{"formula": "TiNbRu2", "sg": "P4/mmm", "xc": "DFT-LDA", "average DOS within approximately ±0.2 eV of the Fermi level [states/eV per atom]": 0.762, "Fermi-surface average of vF [10⁵ m/s]": 3.512}
{"formula": "layered lithium cobaltate", "sg": "R-3m", "xc": "SevenNet-l3i5 (machine-learned potential)", "V/N [Å^3/atom]": 7.6, "experimental value": "volume 8.06 Å³/atom (diffraction)"}
{"formula": "hexagonal GST-147", "sg": "P-3m1", "xc": "rev-vdW-DF2", "cell parameter a [Å]": 4.303, "c-axis length [Å]": 23.68, "experimental value": "a = 4.25, c = 23.852 Å (trigonal)"}
{"formula": "CdZn3O4", "sg": "Cm", "xc": "WC", "remark": "doubtful: the gap is so narrow that the bands may be inverted", "hole conductivity effective mass (directional harmonic mean) [m₀]": 0.194}